We ran r2SCAN on Sc10Ti13N27 [C2/m] and found that its K_0 is 192 GPa. When LiMnC [P4/nmm] is calculated with r2SCAN, the K_0 is 92 GPa. When Zr2P4O11F6 [C2/m] is calculated with r2SCAN+rVV10, the K_0 is 29 GPa. When Mg3NiPd12B2 [R3m] is calculated with PBEsol, the K_0 is 167 GPa. When LiAlV2O4 [P2/m] is calculated with r2SCAN+U, the K_0 is 176 GPa. We ran r2SCAN+rVV10 on In2GeSe4 [C2/m] and found that its K_0 is 52 GPa. We ran r2SCAN+U on LaCu3FeTc3O12 [R-3] and found that its K_0 is 220 GPa. We ran r2SCAN+U+rVV10 on HgMn2UO6 [R3] and found that its K_0 is 122 GPa. We ran r2SCAN+rVV10 on CdInSbTe [R3m] and found that its K_0 is 44 GPa. When GeSe [P213] is calculated with r2SCAN, the K_0 is 15 GPa. Experimentally, GeSe (Pnma) has a bulk modulus of 37.9 GPa. When Nb3V2Mn7 [R3m] is calculated with r2SCAN, the K_0 is 135 GPa. When manganese tungstate [P2/c] is calculated with r2SCAN+U, the K_0 is 139 GPa. Experiment gives it a bulk modulus of 131 GPa (single crystal, high-pressure single-crystal diffraction of Macavei and Schulz). We ran r2SCAN+U+rVV10 on Cu2SiO4 [P42/nnm] and found that its K_0 is 118 GPa. When diniobium carbide [Pnma] is calculated with r2SCAN, the K_0 is 238 GPa. We ran r2SCAN+D4 on tellurium disulfide [C2] and found that its K_0 is 17 GPa. When Mn2FeSbO6 [R3] is calculated with r2SCAN+U, the K_0 is 163 GPa.